Computed values

Crystal	Symmetry	Case	Functional	Theoretical energy gap [eV]	measured
MoNbS2Se2	P3m1, no. 156	-	PBE+D3(BJ)	0.0	-
AlKH4	I-4m2, no. 119	-	HSE06@PBE	4.7	-
Pt3Ti3Ge2Si	C222, no. 21	-	DFT (LDA)	0.8	-
GaTlSSe	P4/mmm, no. 123	at the lattice parameters of TlInSSe	DFT-PBE	0.0	-
ordered SnS1.25Se0.75	Cm, no. 8	Cm chemical order, 33% hetero-pairs	DFT-r2SCAN	0.9	SnS1.25Se0.75 (alloy, P-3m1): optical gap 1.71 eV (300 K, piezoreflectance)
CuPt3	Pmmm, no. 47	at 2.5 GPa	DFT-PBEsol	0.0	-
Al2GaAs3	P3m1, no. 156	-	GW (G0W0 from PBE)	1.8	-
CuAu-ordered Ga0.5Al0.5N	-	-	HSE06@PBE	3.9	-
PtK2C2	P-3m1, no. 164	+2% (0001) biaxial strain, out-of-plane dimension fixed	DFT-PBEsol	0.8	-
siderite (FeCO3)	R-3c, no. 167	spins antiparallel between neighbouring (0001) planes	HSE03	0.0	-
cubic KCdF3	Pm-3m	-	DFT-HSE06	5.1	-
cobalt blue (Al2CoO4)	-	-	DFT-HSE06	5.1	Al2CoO4 (Fd-3m): band gap 3.9 eV (powder, nanostructure, diffuse reflectance)